We ran DFT (LDA) on AsGa2P (P3m1) and found that its c33 is 181.2 GPa, its c44 is 40.50 GPa, its Poisson's ratio (Hill) is 0.244, its Vickers hardness (empirical model) is 7.571 GPa, its polycrystalline P-wave velocity is 5.511 km s⁻¹ and its aggregate shear-wave velocity VS is 3.209 km s⁻¹.
When CuPb2S3 (P-6) is calculated with PET-OMat-S (machine-learned potential), the GH is 3.34 GPa, the Young's modulus (Voigt–Reuss–Hill average) is 9.70 GPa, the c11 is 64.94 GPa, the c12 is 56.41 GPa, the c13 is 21.05 GPa and the c33 is 31.02 GPa.
In experiments on unstrained NbO2 (I41/a), the volume is 11.71 Å³/atom (diffraction). We ran DFT-PBE on NbO2 (I41/amd) (+3% biaxial strain in the (001) plane) and found that its V/N is 12.7 Å^3/atom.
We ran DFT-r2SCAN on ZrAlB4 (Pmmm) (remark: doubtful: it includes the strain energy of another functional's geometry) and found that its E_f is -0.47 eV atom⁻¹.
When CrMo4N8Zr3 (P3m1) (+1.6% uniaxial strain along [0001]) is calculated with DFT-PBEsol (remark: doubtful), the avg. transverse strain εT is -0.485 %.
When InSbSeTe2 (R3m) is calculated with PET-MAD-S 1.6+D3(BJ) (machine-learned potential), the lowest zone-center optical phonon frequency (negative if imaginary) is 37.02 cm⁻¹.
When HfN (P63/mmc) (-1.6% uniaxial strain along [0001]) is calculated with DFT-r2SCAN (remark: doubtful), the average vF is 7.189 10⁵ m/s.
When Se8Sn3Zr (P-3m1) is calculated with DFT-r2SCAN, the electron effective mass m* is 0.41 m_0.